First-principles data

With r²SCAN, we obtain for orthorhombic Hf2ZrVN4 (space group Pmmm, no. 47) a V/N of 11 Å3/atom.
Calculations on tetragonal SnPtS4 (space group P-4m2, no. 115) (under uniaxial strain of +3% in the [001] direction) with GGA-PBEsol yield a V/N of 22 Å3/atom.
With SevenNet-l3i5 (machine-learned potential), we obtain for tetragonal WFe3Ni4 (space group I4/mmm, no. 139) a V/N of 12 Å3/atom.
Measurements on C2H8N4O3 (P21/c) find a volume of 8.65 Å³/atom (293 K, diffraction). With HSE06+D3(BJ), we obtain for C2H8N4O3 (space group P21/c) a V/N of 8 Å3/atom.
Calculations on hexagonal ScNiGa (space group P-62m, no. 189) (under uniaxial strain of +3% in the [1-100] direction) with GGA-PBEsol yield a V/N of 15 Å3/atom.
Calculations on orthorhombic MgPbSeTe (space group Pmm2, no. 25) with GGA-PBEsol yield a V/N of 29 Å3/atom.
Calculations on trigonal PtAuPb2 (space group P-3m1, no. 164) with r²SCAN yield a V/N of 24 Å3/atom.
With vdW-DF2, we obtain for W2S3Se (space group P3m1) a V/N of 21 Å3/atom.
Calculations on tetragonal CaPdAl2Ge (space group I4mm, no. 107) with r²SCAN yield a V/N of 19 Å3/atom.
With HSE, we obtain for tetragonal Rb2CaMgSb2 (space group P-4m2, no. 115) (under uniaxial strain of -0.5% in the [001] direction) a V/N of 37 Å3/atom.
With PET-OMAD-S (machine-learned potential), we obtain for rhombohedral Pt3Cu4 (space group R3m, no. 160) (-1.5% equibiaxial strain in (10-10)) a V/N of 13 Å3/atom.
Calculations on Ti4CoNiAl5 (space group Pm) (-3% biaxial strain in the (010) plane) with r²SCAN yield a V/N of 15 Å3/atom.
With PET-OMat-S (machine-learned potential), we obtain for tetragonal SrAu2Ga2 (space group P4/nmm, no. 129) (external pressure of 1 GPa) a V/N of 22 Å3/atom.
With SevenNet-l3i5 (machine-learned potential), we obtain for rhombohedral Au2Cu3 (space group R-3m, no. 166) a V/N of 15 Å3/atom.
As measured, C6H2B2Cl2O4 (P-1) has a volume of 13.04 Å³/atom (100 K, diffraction). Calculations on triclinic C6H2B2Cl2O4 (space group P-1, no. 2) with r2SCAN+D3(BJ) yield a V/N of 13 Å3/atom.
Calculations on tetragonal Fe7GaN2 (space group P4/mmm, no. 123) with PET-OMat-S (machine-learned potential) yield a V/N of 11 Å3/atom.
With r2SCAN+rVV10, we obtain for tetragonal Co3GeO4 (space group I-42m, no. 121) a V/N of 11 Å3/atom.
Calculations on trigonal Co2Ni7 (space group P-31m, no. 162) with PET-OMat-S (machine-learned potential) yield a V/N of 11 Å3/atom.
With LDA+U, we obtain for trigonal MgZnO2 (space group P3m1, no. 156) (under uniaxial strain of -1.5% in the [11-20] direction) a V/N of 11 Å3/atom.
Calculations on monoclinic Ca3MgZn2N2P2 (space group Pm, no. 6) with PET-OMat-S (machine-learned potential) yield a V/N of 18 Å3/atom.
Calculations on monoclinic SrCaPb2Te4 (space group P2/m, no. 10) with HSE yield a V/N of 35 Å3/atom.
Calculations on trigonal NaLiAuF6 (space group P-31c, no. 163) with OFR2 yield a V/N of 13 Å3/atom.
Experimentally, CrS (P63/mmc) has a volume of 14.81 Å³/atom (diffraction). With DFT-LDA, we obtain for hexagonal CrS (space group P63/mmc, no. 194) (remark: not the ground state; doubtful: it relaxed to a cell whose proportions differ from the given one's by over 8%) a V/N of 12 Å3/atom.
Calculations on C2H4S2 (space group Pna21) with r2SCAN+D3(BJ) yield a V/N of 14 Å3/atom.
With MACE-MPA-0 (machine-learned potential), we obtain for Zn5HgSe3Te3 (space group P3m1) (at 0.5 GPa) a V/N of 28 Å3/atom.
With MACE-MPA-0 (machine-learned potential), we obtain for trigonal PdCo6Au2In3 (space group P3m1, no. 156) (remark: doubtful: it relaxed to a cell whose proportions differ from the given one's by over 8%) a V/N of 16 Å3/atom.
With r²SCAN, we obtain for tetragonal Ag3Cu4 (space group I4/mmm, no. 139) (-3% equibiaxial strain in (001)) a V/N of 14 Å3/atom.
With r²SCAN, we obtain for tetragonal Li8Ge (space group I4/mmm, no. 139) (remark: doubtful) a V/N of 18 Å3/atom.
Calculations on tetragonal BaSrZr2O6 (space group I-42m, no. 121) with r²SCAN yield a V/N of 14 Å3/atom.
With r2SCAN0, we obtain for Li2AlBSe4 (space group I-4) a V/N of 20 Å3/atom.
With PET-OMat-S (machine-learned potential), we obtain for trigonal BAl3AsSb3 (space group P3m1, no. 156) a V/N of 26 Å3/atom.
With GGA-PBEsol, we obtain for rhombohedral CoPtFe5 (space group R3m, no. 160) a V/N of 12 Å3/atom.